We ran r2SCAN meta-GGA on Fe3PtN (space group Pm-3m) and found that its mean atomic volume is 11.4 Å³/atom. When trigonal Pd6Ca2Ge (space group P-3m1) is calculated with r2SCAN meta-GGA, the mean atomic volume is 17.9 Å³/atom. When tetragonal Rh2LaB2N (space group I4/mmm) is calculated with r2SCAN meta-GGA, the mean atomic volume is 12.6 Å³/atom. When trigonal VYTlCl6 (space group P-31c) is calculated with r2SCAN+U+rVV10, the mean atomic volume is 29.3 Å³/atom. We ran r2SCAN meta-GGA on orthorhombic NiNb2S4 (space group Pnnm) and found that its mean atomic volume is 16.6 Å³/atom. When orthorhombic AcMgCsF6 (space group Imma) is calculated with r2SCAN meta-GGA, the mean atomic volume is 18.0 Å³/atom. We ran r2SCAN meta-GGA on tetragonal GaPt4La2Sb3 (space group P-4m2) and found that its mean atomic volume is 22.0 Å³/atom. We ran r2SCAN+rVV10 on rhombohedral SrBaK2I6 (space group R3) and found that its mean atomic volume is 48.9 Å³/atom. When tetragonal In4MnCdSe8 (space group P-4) is calculated with r2SCAN+rVV10, the mean atomic volume is 28.1 Å³/atom. When hexagonal Tl3Pt2Gd3 (space group P-62m) is calculated with r2SCAN meta-GGA, the mean atomic volume is 24.3 Å³/atom. We ran r2SCAN+rVV10 on orthorhombic Bi5Pd3Sr2 (space group Cmc21) and found that its mean atomic volume is 25.9 Å³/atom. We ran r2SCAN+rVV10 on trigonal H6O2HfF6 (space group P-3m1) and found that its mean atomic volume is 12.4 Å³/atom. When monoclinic Rb2O2Br (space group C2/m) is calculated with r2SCAN+rVV10, the mean atomic volume is 27.9 Å³/atom. We ran r2SCAN meta-GGA on tetragonal Mg12Pr (space group I4/mmm) and found that its mean atomic volume is 24.0 Å³/atom. Measurements on it find a volume of 24.59 Å³/atom (diffraction). When tetragonal Al4CuPt3Sr2 (space group P-4m2) is calculated with r2SCAN meta-GGA, the mean atomic volume is 19.6 Å³/atom. When tetragonal Al3Au4MgBa2 (space group P-4m2) is calculated with r2SCAN meta-GGA, the mean atomic volume is 23.3 Å³/atom. We ran r2SCAN meta-GGA on MoO3 (space group Pm-3m) and found that its mean atomic volume is 13.6 Å³/atom. Experiment gives MoO3 (Pnma) a volume of 12.68 Å³/atom (diffraction). We ran r2SCAN meta-GGA on monoclinic TiHf3Sc2N6 (space group C2/m) and found that its mean atomic volume is 11.2 Å³/atom. We ran r2SCAN meta-GGA on monoclinic Pd3NiTiZrHfAs4 (space group Pm) and found that its mean atomic volume is 17.1 Å³/atom. When tetragonal Pd4YCa3 (space group P4/mmm) is calculated with r2SCAN meta-GGA, the mean atomic volume is 21.6 Å³/atom. When Mg5In5Ga2 (space group C2/m) is calculated with r2SCAN meta-GGA, the mean atomic volume is 22.0 Å³/atom. When monoclinic In3Hf4Y2N3 (space group C2/c) is calculated with r2SCAN meta-GGA, the mean atomic volume is 18.0 Å³/atom. When monoclinic Pd2P2O7 (space group C2/c) is calculated with r2SCAN meta-GGA, the mean atomic volume is 12.7 Å³/atom. We ran r2SCAN+U on tetragonal RuNiLaBaO6 (space group I-4) and found that its mean atomic volume is 12.6 Å³/atom.